La₂S₃ (dilanthanum trisulfide) (Cmc2₁, orthorhombic) by r²SCAN+rVV10 -> volume 25.4 Å³ per atom [experiment: La2S3 (Pnma): volume 25.78 Å³/atom (diffraction)]
RbLi₂As (Pmmn, orthorhombic) by HSE06 -> calculated least direct gap 1.25 eV
zircon-type europium(III) vanadate by PBEsol -> energy to lift an f electron into the empty bands, in the Hubbard-I limit 7.8 eV
SiOS (P2₁2₁2₁, orthorhombic) by r2SCAN -> energy of formation -1.80 eV per atom
Lu₂Hf₂O₇ (lutetium hafnate) (P4̄m2, tetragonal) by r²SCAN+rVV10 -> net moment 0.00 μB per atom
NaAgCu₂Se₂ (P4mm, tetragonal) by r2SCAN -> density 6.38 g/cm³, cohesive energy 3.21 eV/atom
KV2O4 (Pmmn) by r2SCAN (remark: the magnetic order is undecided) -> net moment 0.43 μB per atom
KCo₂Te₂ (Cmmm, orthorhombic) by r²SCAN+rVV10 -> density 5.57 g/cm³, energy above competing phases 104 meV/atom, cohesive energy 3.54 eV/atom
BaMgTi₂O₆ (R3, rhombohedral) by r2SCAN -> density 4.90 g/cm³, energy above competing phases 131 meV/atom, cohesive energy 6.21 eV/atom
LiCu3Tc2O6 (C2/m) by r2SCAN -> energy of formation -1.31 eV per atom
Rb₄Pb₂Ti₃O₇ (P1̄, triclinic), NSP calculation by r²SCAN+rVV10 -> density 4.60 g/cm³, cohesive energy 5.12 eV/atom
CuFeO(AsO4) (Pnnm) by r2SCAN -> volume 13.3 Å³ per atom
Rb₂MnSe₂ (Ibam, orthorhombic) by PBE -> density 3.81 g/cm³, energy above competing phases -35 meV/atom, cohesive energy 3.10 eV/atom
PH₄F (P4/nmm, tetragonal) by r²SCAN+D4 -> volume 8.1 Å³ per atom
Li7Lu8AuO16 (Pm) by HSE06 -> calculated band gap with spin-orbit coupling 4.71 eV, density 8.16 g/cm³, energy above competing phases 51 meV/atom
Cs2MnS2 (Ibam) by r2SCAN -> calculated least direct gap 2.86 eV
K₂BN₂ (I4/mmm, tetragonal) by r2SCAN -> calculated band gap 0.33 eV
Pd2MnPb (Fm-3m) by r2SCAN -> net moment 1.12 μB per atom
Zr2InH (I4/mcm) by r2SCAN -> density 7.01 g/cm³, energy above competing phases -12 meV/atom, cohesive energy 4.52 eV/atom, states at Fermi level 0.41 per eV per atom
defect stannite HgIn₂Te₄ by PBE -> volume 37.2 Å³ per atom [experiment: HgIn2Te4 (I-4): volume 33.81 Å³/atom (diffraction)]
KLi₂NbO₄ (I4̄2m, tetragonal) by r2SCAN -> net moment 0.00 μB per atom
SrHfF₆ (Cmme, orthorhombic) by PBE -> net moment 0.00 μB per atom
Li₄BN₂(N₃) (Cmmm, orthorhombic) by HSE06 -> calculated least direct gap 3.25 eV
CrBr₃ (chromic bromide) (Pm3̄m, cubic) by r²SCAN+U -> energy of formation -0.60 eV per atom [experiment: CrBr3 (R-3): formation enthalpy -432.6 kJ/mol (298.15 K)]